Volume: theory against experiment

### C10H26O6P2Sn (P-1)
| source | value | notes |
|---|---|---|
| r2SCAN+rVV10 | 9 Å³/atom | calculated |
| experiment | 9.46 Å³/atom | 150 K, diffraction |

### Cu5O4(AsO4)2 (P-1)
| source | value | notes |
|---|---|---|
| r2SCAN meta-GGA | 11.57 Å³/atom | calculated |
| experiment | 11.95 Å³/atom | diffraction |

### Ba2Ti2Fe2As4O (I4/mmm)
| source | value | notes |
|---|---|---|
| PET-MAD-S 1.6 (machine-learned potential) | 19.85 Å³/atom | calculated |
| r2SCAN meta-GGA | 20.67 Å³/atom | calculated |
| CHGNet 0.3.0 (machine-learned potential) | 20.38 Å³/atom | calculated |
| GGA-PBEsol | 19.13 Å³/atom | calculated |
| experiment | 20.16 Å³/atom | 298 K, diffraction |

### C15 NpFe2 (Fd-3m)
| source | value | notes |
|---|---|---|
| GGA-PBE | 14.45 Å³/atom | calculated |
| r2SCAN meta-GGA | 15.74 Å³/atom | calculated |
| experiment | 15.19 Å³/atom | diffraction |

### C10H10BrNS (P-1)
| source | value | notes |
|---|---|---|
| r2SCAN+rVV10 | 10.69 Å³/atom | calculated |
| experiment | 11.04 Å³/atom | 153 K, diffraction |

### C3H4Cl2CuN2S (P21/c)
| source | value | notes |
|---|---|---|
| r2SCAN+rVV10 | 12.49 Å³/atom | calculated |
| experiment | 13.10 Å³/atom | 293 K, diffraction |

### TlAgSe2 (P-31m)
| source | value | notes |
|---|---|---|
| r2SCANh | 28.07 Å³/atom | calculated |
| r2SCAN+D4 | 27.8 Å³/atom | calculated |
| GGA-PBE | 29.39 Å³/atom | calculated |
| r2SCAN meta-GGA | 28.27 Å³/atom | calculated |
| r2SCAN-L | 28.92 Å³/atom | calculated |
| MS2 | 27.62 Å³/atom | calculated |
| GGA-PBEsol | 27.27 Å³/atom | calculated |
| HSE06 hybrid DFT | 28.19 Å³/atom | calculated |
| experiment | 28.01 Å³/atom | diffraction |

### MnSO3 (R-3)
| source | value | notes |
|---|---|---|
| r2SCAN+U | 12.94 Å³/atom | calculated |
| experiment | 12.82 Å³/atom | diffraction |

### ferroelectric colemanite (CaB3O4(OH)3·H2O)
| source | value | notes |
|---|---|---|
| r2SCAN meta-GGA | 8.17 Å³/atom | calculated |
| experiment | 8.30 Å³/atom | diffraction |

### Ca2AgSi3 (Fmmm)
| source | value | notes |
|---|---|---|
| r2SCAN meta-GGA | 21.47 Å³/atom | calculated |
| GGA-PBE | 21.7 Å³/atom | calculated |
| experiment | 21.55 Å³/atom | diffraction |

### Ce2Sb (I4/mmm)
| source | value | notes |
|---|---|---|
| r2SCAN meta-GGA | 31.06 Å³/atom | calculated |
| GGA-PBE | 29.38 Å³/atom | calculated |
| MACE-MPA-0 (machine-learned potential) | 29.27 Å³/atom | calculated |
| r2SCAN+rVV10 | 30.31 Å³/atom | calculated |
| experiment | 30.65 Å³/atom | 293 K, diffraction |

### K6InTe4Cl (P63mc)
| source | value | notes |
|---|---|---|
| r2SCAN+rVV10 | 36.5 Å³/atom | calculated |
| experiment | 36.84 Å³/atom | 298 K, diffraction |

### C4H6EuN3O7 (P3221)
| source | value | notes |
|---|---|---|
| r2SCAN+rVV10 | 10.15 Å³/atom | calculated |
| experiment | 10.13 Å³/atom | 293 K, diffraction |

### Eu2B5O9Cl (Pnn2)
| source | value | notes |
|---|---|---|
| r2SCAN meta-GGA | 12.29 Å³/atom | calculated |
| experiment | 12.28 Å³/atom | diffraction |

### KC2O2N5 (P-1)
| source | value | notes |
|---|---|---|
| r2SCAN meta-GGA | 13.01 Å³/atom | calculated |
| experiment | 12.72 Å³/atom | 100 K, diffraction |

### C14H22Cl4N4 (P-1)
| source | value | notes |
|---|---|---|
| r2SCAN+rVV10 | 10.01 Å³/atom | calculated |
| experiment | 10.45 Å³/atom | 295 K, diffraction |
| experiment | 10.56 Å³/atom | 295 K, diffraction |